Simulation summary

wurtzite SiC, +4.5% shear strain between [11-20] and [1-100] by HSE06 => computed band gap 2.95 eV [observed: unstrained SiC (2H, P63mc): band gap 3.2 eV]
calcium magnesium oxide CaMgO2 (space group No. 59), +0.8% biaxial strain in the (001) plane by HSE06 => computed band gap 5.84 eV
titanium silicide Ti3Si5 (space group No. 189) by r2SCAN => computed band gap 0.00 eV
intermetallic PtAg3 (space group No. 221), +3% uniaxial strain along [111], other dimensions held by LDA => computed band gap 0.00 eV
Ga2Te5 (space group I4/m), +2.4% uniaxial strain along [001] by PBEsol => computed band gap 0.72 eV [observed: Ga2Te5 (I4/m): smallest direct gap 1.36 eV (film, optical absorption corrected for scattering)]
TiPd2 (space group I4/mmm), -1% uniaxial strain along [001] by SOGGA11 => computed band gap 0.00 eV
ordered Ta0.5Nb0.5W5 (space group No. 2) by r²SCAN+D3(BJ)+SOC => computed band gap 0.00 eV
MgPd5 (space group Cmmm), at 3 GPa by vdW-DF-cx => computed band gap 0.00 eV
scandium telluride Sc2Te3 (space group No. 11) by mTASK => computed band gap 1.23 eV
SnIn2Cl2Br2 (space group No. 12) by M08-HX => computed band gap 4.05 eV
intermetallic MgScSn2 (space group No. 123) by HISS => computed band gap 0.00 eV
Be2Cd6Se5Te3 (space group No. 156) by LDA => computed band gap 0.00 eV
B1 InN by HISS => computed band gap 2.04 eV [observed: InN (phase not stated): band gap 0.7 eV (typical value)]
aluminum telluride Al2Te3 (space group No. 44) by DSH => computed band gap 1.97 eV [observed: Al2Te3 (phase not stated): band gap 2.5 eV]
Zr3PtAl3Si2 (space group P-62m) by HSE06 => computed band gap 0.00 eV
vanadium zirconium nitride V2ZrN (space group No. 65) by HISS => computed band gap 0.00 eV
bismuth oxide Bi4O7 (space group No. 2), +2% biaxial strain in the (001) plane by HSE06 => computed band gap 2.20 eV [observed: unstrained Bi4O7 (P-1): band gap 1.82 eV (powder, UV-vis diffuse reflectance)]
zirconium vanadium phosphide ZrV3P2 (space group No. 107) by HSE06 => computed band gap 0.00 eV
GaInBSb3 (space group No. 8) by LDA => computed band gap 0.00 eV
potassium rubidium cadmium arsenide K3RbCdAs2 (space group No. 160) by PBEsol0 => computed band gap 1.73 eV
indium gallium aluminum arsenide In2GaAlAs4 (space group No. 160), on the lattice of In2GaAlP4 by r²SCAN+SOC => computed band gap 0.80 eV
gallium aluminum arsenide GaAl5As6 (space group No. 115) by SCAN+rVV10 => computed band gap 1.67 eV
ordered Ta2.5Nb1.5Au (space group No. 38) by BEEF-vdW => computed band gap 0.00 eV
ordered Sc0.5Ga0.5N (space group No. 166), +1.6% uniaxial strain along [11-20] by GW (G0W0 from HSE06) => computed band gap 2.82 eV
GaAlZnSe3Te (space group No. 1) by HSE06 => computed band gap 2.57 eV
ordered In0.125Al0.875N (space group No. 156) by HISS+SOC => computed band gap 3.30 eV
K2AgIrCl6 (space group P-3m1), +1% uniaxial strain along [1-100], other dimensions held by SOGGA11 => computed band gap 1.62 eV
magnesium telluride MgTe (space group No. 136), at 4 GPa by evGW@r²SCAN => computed band gap 1.58 eV [observed: MgTe (F-43m) at ambient pressure: band gap 3.6 eV]
gallium aluminum sulfide GaAlS3 (space group No. 9) by HSE06 => computed band gap 3.36 eV
GaIn6P4As3 (space group No. 160) by LDA => computed band gap 0.00 eV
NiAuSn (space group I4/mmm), +1.5% uniaxial strain along [100], other dimensions held by HSE06 => computed band gap 0.00 eV
alpha-Sc by TM => computed band gap 0.00 eV [observed: band gap 0 eV (a metal, no gap)]